Mg2Ga2(CN2)5 [P-1, #2] / r2SCANh / calculated band gap with spin-orbit coupling 3.99 eV / energy above competing phases 147 meV/atom
Ga4Al5BiSb6As2 [P1, #1] / r2SCANh / calculated band gap with spin-orbit coupling 1.31 eV / energy above competing phases 36 meV/atom
Rb12Th6P2Se17 [P1, #1] / HSE06 / calculated band gap with spin-orbit coupling 1.91 eV
Cu6HfWTe8 [F-43m, #216] / HSE06 / calculated band gap with spin-orbit coupling 1.14 eV / density 6.70 g/cm³ / energy above competing phases -7 meV/atom
BeGeN2 [Pna2_1, #33] / derived from HSE06 and from r2SCAN's bands fitted to HSE06's (with spin-orbit coupling) / calculated band gap with spin-orbit coupling 5.03 eV [measured: BeGeN2 (Pmc21): band gap 4.9 eV (powder, diffuse reflectance)]
Ge2Si2IBr [P3m1, #156], temperature: 300, bands: hse06, carriers: electrons, doping: 19 / derived from HSE06 and from r2SCAN's bands fitted to HSE06's (with spin-orbit coupling) / calculated band gap with spin-orbit coupling 1.05 eV
LiAlW4Si7N16 [R-3m, #166] / HSE06 / calculated band gap with spin-orbit coupling 2.41 eV
PbSb2O6-type CaSb2O6, temperature: 300, carriers: electrons, doping: 19 / r2SCAN's bands with HSE06's correction to the gap (with spin-orbit coupling) / calculated band gap with spin-orbit coupling 4.75 eV [measured: band gap 3.6 eV (layered structure)]
HgZn5Si6As12 [I-4] / r2SCANh / calculated band gap with spin-orbit coupling 1.80 eV / density 5.07 g/cm³ / energy above competing phases 10 meV/atom
PbGe5O12 [P-31m] / HSE06 / calculated band gap with spin-orbit coupling 2.14 eV
Sr2MgZn(CN2)4 [Pban, #50] / r2SCANh / calculated band gap with spin-orbit coupling 4.93 eV / density 3.40 g/cm³ / energy above competing phases 61 meV/atom
HgTi2O5 [P-1] / r2SCANh / calculated band gap with spin-orbit coupling 3.93 eV / energy above competing phases 16 meV/atom
Y3Au3Sb4 [I-43d, #220], temperature: 600, carriers: holes, doping: 19 / r2SCAN's bands with HSE06's correction to the gap (with spin-orbit coupling) / calculated band gap with spin-orbit coupling 0.88 eV
Cu4CdZnSn2S8 [P-42m, #111] / HSE06 / calculated band gap with spin-orbit coupling 1.13 eV
Hf3Zr4TiO16 [I-4m2, #119] / HSE06 / calculated band gap with spin-orbit coupling 5.27 eV
Pb4HfTi3O12 [I4mm] / HSE06 / calculated band gap with spin-orbit coupling 3.25 eV / density 8.19 g/cm³ / energy above competing phases 23 meV/atom